Computed values

Q: What does DFT (LDA) give for tetragonal aluminum niobium carbide (AlNbC2) (P4/mmm)?
A: The atomic volume is 10.3 Å³/atom.

Q: What does mBJ give for Sr5Ge3O8 (I4mm)?
A: The directional harmonic mean hole mass ⟨1/mh*⟩⁻¹ is 1.076 m0 and the median optical excitation energy is 7.091 eV.

Task: estimate the PET-OMAD-S+D3(BJ) (machine-learned potential) result for monoclinic Sr2GaP2O8F2 (P21/c).
Answer: atomic volume 12.5 Å³/atom

Q: What does DFT (LDA) give for KBe4As3 (P4/mmm)?
A: The calculated Eg is 0.27 eV.

Task: estimate the optPBE-vdW result for rhombohedral BaCoSe2O8 (R-3) (moments aligned in the same direction).
Answer: largest local magnetic moment (spin contribution) 2.580 μ_B

Q: What does PET-MAD-S 1.6 (machine-learned potential) give for tetragonal CuAlSeS (P-4)?
A: The atomic volume is 19.9 Å³/atom.

Q: What does TPSS give for orthorhombic ordered Hf0.75Ti0.25TaSi (Amm2) ([010] axis strained uniaxially by -2%)?
A: The calculated Eg is 0.00 eV.

Task: estimate the PET-MAD-S 1.6 (machine-learned potential) result for SnGeSi8 (Imm2).
Answer: bulk modulus K 79 GPa

Task: estimate the DFT (LDA) result for orthorhombic lead magnesium sulfide (Pb3MgS4) (Cmmm).
Answer: strong optical absorption onset E_onset at 10 μm⁻¹ 1.772 eV, optical reflectance for 589 nm light 44.53 %, refractive index n (λ = 589 nm) 4.823, Im(ñ) at 589 nm 0.935, refractive index n (λ = 193 nm) 1.220 and Im(ñ) at 193 nm 1.491

Q: What does EAM (force field) give for rhombohedral intermetallic WAl5 (R32) (remark: doubtful: it relaxed to a cell whose proportions differ from the given one's by over 8%)?
A: The atomic volume is 17.0 Å³/atom.

Task: estimate the DFT (LDA) result for α-diboron trioxide (initial structure: P31) (remark: doubtful: it includes the strain energy of another functional's geometry).
Answer: total-energy difference E − E_P3121 0.03 meV atom⁻¹

Q: What does revTPSS give for Al3Ga4N4P3 (Imm2)?
A: The density of electronic states g(E) within roughly 0.4 eV on either side of the Fermi level is 0.075 states/eV per atom.

Q: What does DFT-PBEsol give for Pd7Cd (Fm-3m)?
A: The modulus of rigidity (Hill average) is 52.82 GPa, the Hill-averaged Young's modulus is 144.8 GPa, the elastic constant C11 is 226.5 GPa, the elastic constant C12 is 166.2 GPa, the elastic constant C44 is 76.85 GPa and the ν (Hill average) is 0.370.

Q: What does MN15-L give for trigonal HgS (mercury(II) sulfide) (P3m1) (remark: doubtful: the gap is so narrow that the bands may be crossed or inverted)?
A: The calculated minimum vertical band gap is 0.057 eV.
In the lab, HgS (red HgS, P3121) shows a band gap of 2.1 eV.

Q: What does TASK give for BaYNaTe3 (Cmcm)?
A: The calculated Eg is 2.00 eV.

Task: estimate the optB88-vdW result for Sn3HfSSe7 (Cm) (+1% uniaxial strain along [010]).
Answer: energy relative to the unstrained structure 0.811 meV atom⁻¹ and σ (uniaxial, tension positive) 0.947 GPa

Task: estimate the PET-MAD-S 1.6 (machine-learned potential) result for rhombohedral CsBrF2 (R-3m).
Answer: lowest q = 0 optical phonon frequency ν_opt (minus sign if imaginary) 57.43 cm⁻¹

Q: What does hybrid DFT (HSE06) give for monoclinic ordered Ba0.5Sr0.5AgAuSnSe4 (P2) (-2% equibiaxial strain in (001))?
A: The lattice constant a is 6.873 Å, the b-axis lattice constant is 8.089 Å, the lattice constant c is 8.297 Å, the crystal density is 6.142 g cm⁻³, the average nearest-neighbor distance is 2.583 Å and the minimum first-shell coordination distance d_min of Se is 2.435 Å.

Q: What does PET-OMat-S (machine-learned potential) give for orthorhombic intermetallic CoNiPd4 (Amm2) (remark: without LO-TO splitting)?
A: The ω_max(Γ) is 231 cm⁻¹.

Task: estimate the hybrid DFT (HSE06) result for TlAgMnSnI6 (R3).
Answer: formation enthalpy -0.67 eV per atom

Task: estimate the DFT (r2SCAN) result for FeCo5Ge2 (I4/mmm).
Answer: density of electronic states g(E) within roughly 0.2 eV on either side of the Fermi level 0.386 states/eV per atom, spin polarisation near the Fermi level -16.96 % and largest local magnetic moment (spin contribution) 3.117 μ_B

Task: estimate the MACE-MPA-0 (machine-learned potential) result for tetragonal lanthanum nickel ruthenium germanide (LaNiRuGe2) (I-4m2).
Answer: formation enthalpy -0.66 eV per atom

Task: estimate the DFT (r2SCAN) result for orthorhombic intermetallic Hf2Pt2GaBi (Fdd2).
Answer: lattice constant a 8.938 Å, b-axis lattice constant 8.947 Å, lattice constant c 12.58 Å, crystal density 13.55 g cm⁻³ and average nearest-neighbor distance 2.666 Å

Task: estimate the DFT (LDA) result for Al3AsS3 (Cm).
Answer: directional harmonic mean hole mass ⟨1/mh*⟩⁻¹ 0.629 m0

Q: What does hybrid DFT (HSE06) give for monoclinic intermetallic CoCu6Al7 (P2/m) (+1.5% equibiaxial strain in (001))?
A: The calculated Eg is 0.00 eV.

Q: What does HSE06+D3(BJ) give for C10H8Br2Fe (P21) (remark: without LO-TO splitting)?
A: The ω_max(Γ) is 3283 cm⁻¹.
When it is measured, the highest zone-centre phonon is 3110 cm⁻¹ (powder, 295 K, FTIR in KBr pellet).

Task: estimate the DSH result for monoclinic C12H16CdN2O8 (C2/m) (P = 6 GPa).
Answer: calculated minimum vertical band gap 5.794 eV

Task: estimate the DFT (r2SCAN) result for CrNi6Bi (P4/mmm).
Answer: crystal density 10.24 g cm⁻³, average nearest-neighbor distance 2.520 Å, lattice constant a 3.695 Å, lattice constant c 7.280 Å and average nearest-neighbor distance at the 12-coordinate Bi site 2.672 Å

Task: estimate the DFT (r2SCAN) result for tetragonal ordered ZnSe0.25S0.25Te0.5 (I-4).
Answer: directional harmonic mean hole mass ⟨1/mh*⟩⁻¹ 0.323 m0

Q: What does MACE-MPA-0 (machine-learned potential) give for orthorhombic intermetallic Fe3Rh2PdNi6 (Pmm2) (remark: without LO-TO splitting)?
A: The ω_max(Γ) is 249 cm⁻¹.

Q: What does DFT (r2SCAN) give for trigonal yttrium tantalum nitride (YTaN2) (P3m1) (P3m1 ordering, 25% unlike pairs)?
A: The density of electronic states g(E) within roughly 0.4 eV on either side of the Fermi level is 0.240 states/eV per atom and the total-energy difference E − E(ordered P63/mmc) is 206.1 meV atom⁻¹.

Q: What does MACE-MPA-0 (machine-learned potential) give for rhombohedral intermetallic Nb4Mo2Co7 (R3m)?
A: The formation enthalpy is -0.12 eV per atom.